First-principles data

formula	symmetry	system	functional	remark	result	lab value
CaAgInSi2	I-4m2	-	MACE-MPA-0 (machine-learned potential)	-	bulk modulus B0 60 GPa	-
Bi4Te4SeS	P2/m, #10	-	LDA	-	ΔEf -0.28 eV per atom	-
PdNiSn4	P4/mmm, #123	-	GGA-PBEsol	-	atomic volume 21.1 Å³/atom	-
CsNaLiTaS4	I-4, #82	at 1 GPa	vdW-DF3-opt2	-	atomic volume 26.1 Å³/atom	-
VGeS4	I4_1md, #109	-	LDA	-	N(E) within ~0.4 eV of EF 0.491 states/eV per atom; highest phonon frequency at q = 0 for the cell used in the calculation 433.4 cm^-1	-
TiMoGe2Si2	F222, #22	-	GGA-PBEsol	-	N(E) within ~0.4 eV of EF 0.419 states/eV per atom; highest phonon frequency at q = 0 for the cell used in the calculation 397.9 cm^-1	-
BiAsSe	C2/m	-	rVV10	without LO-TO splitting	highest phonon wavenumber at q = 0 (without LO–TO splitting) 203 cm^-1	-
AlSi	P21/m	-	r²SCAN	-	mass density 2.806 g/cm3; mean nearest-neighbor separation 2.541 Å; unit-cell parameter a 3.861 Å; lattice parameter b 3.448 Å; c 5.179 Å; β (conventional cell) 109.0 °	-
BaSnF6	Cmme, #67	-	r²SCAN	-	ΔEf -3.30 eV per atom	-
CdO	R3m, #160	ε_[0001] = -1%, uniaxial	B3LYP+SOC	-	theoretical direct gap Eg,dir 1.358 eV; strain energy 0.423 meV/atom; axial stress under uniaxial loading (tensile positive) -0.804 GPa	unstrained CdO (Fm-3m): smallest direct gap = 2.28 eV (100 K, thermoreflectance)
ScGeSbSe4	R3m, #160	-	r2SCAN+rVV10	-	lowest optical phonon frequency at Γ (imaginary shown as negative) 35.65 cm^-1	-
LaCuZn2Ge	Fmm2, #42	-	HSE	-	theoretical energy band gap 0.00 eV	-